DFT results

| Compound | Space group | Functional | Remark | net spin moment [μB per atom] | observed |
|---|---|---|---|---|---|
| β-MnS | #216 | SCAN | in its own antiferromagnetic order | 0.00 | - |
| USi3 | Pm-3m | optB88-vdW | - | 0.00 | - |
| tetragonal VEuO4 | #141 | RPBE | - | 1.00 | - |
| hexagonal SnMn3 | #194 | LAK | in its own antiferromagnetic order | 0.00 | - |
| pyrite-type MnSe2 | Pa-3 | r²SCAN+D3 | D3 may have made this false; in its own antiferromagnetic order | 0.00 | MnSe2 (P-3m1): saturation moment per atom = 1.3 μB (monolayer, film, approximate, MBE-grown on GaSe-seeded GaAs) |
| penroseite (NiSe2) | - | r²SCAN0 | in its own antiferromagnetic order | 0.00 | - |
| rhombohedral NiCO3 | #167 | r²SCAN+U | in its own antiferromagnetic order | 0.00 | - |
| bcc Ta | - | vdW-DF3-opt2 | - | 0.00 | - |
| tetragonal GaZr2 | #140 | vdW-DF3-opt2 | - | 0.00 | - |
| orthorhombic Fe2BaSe3 | #62 | r²SCAN0 | - | 1.33 | - |
| C14 Fe2Ta | - | revTPSS | - | 0.29 | - |
| filled skutterudite Os4EuSb12 | - | r²SCAN+D3 | - | 0.34 | saturation moment per atom = 0.353 μB (filled skutterudite, single crystal, printed per Eu) |
| ilmenite-type TiMnO3 | - | r²SCAN0 | in its own antiferromagnetic order | 0.00 | - |
| orthorhombic FeSe2 | - | revPBE | - | 0.00 | - |
| Os2RbO6 β-pyrochlore | - | vdW-DF2 | - | 0.00 | - |
| orthorhombic OsNaO3 | #62 | vdW-DF-cx | in its own antiferromagnetic order | 0.00 | - |
| cubic Sn3Ce | #221 | vdW-DF2 | in its own antiferromagnetic order | 0.00 | - |
| tetragonal FeSb2O4 | #135 | r²SCAN+D3 | D3 may have made this false; in its own antiferromagnetic order | 0.00 | - |
| columbite-type Nb2NiO6 | - | r²SCAN+rVV10 | - | 0.22 | - |
| orthorhombic perovskite FeTbO3 | - | HSE | in its own antiferromagnetic order; 4f moments left out | 0.00 | - |
| Heusler GaMnRu2 | #225 | vdW-DF2 | in its own antiferromagnetic order | 0.00 | - |
| mullite-type Mn2BiO5 | - | BEEF-vdW | in its own antiferromagnetic order | 0.00 | - |
| 1T-CrTe2 | #164 | GGA-PBE | - | 0.82 | saturation moment per atom = 0.5667 μB |
| half-Heusler SnCoTi | - | optB88-vdW | - | 0.26 | saturation moment per atom = 0.119 μB (C1_b half-Heusler) |
| MnBr2 | P-3m1 | vdW-DF-cx | in its own antiferromagnetic order | 0.00 | - |
| tetragonal U3Si | - | MS2 | - | 0.00 | - |
| CsOs2O6 | Fd-3m | LDA | - | 0.00 | - |
| rock-salt TiN | Fm-3m | vdW-DF-cx | - | 0.00 | - |
| full-Heusler SnMnCo2 | - | optB86b-vdW | - | 1.26 | saturation moment per atom = 1.225 μB (polycrystal, 4.2 K, magnetisation at 70 kOe) |
| hexagonal NiS | - | rev-vdW-DF2 | - | 0.00 | - |
| monoclinic WNiO4 | #13 | r²SCAN+D4 | in its own antiferromagnetic order | 0.00 | - |
| monazite-type CePO4 | - | LAK | - | 0.17 | - |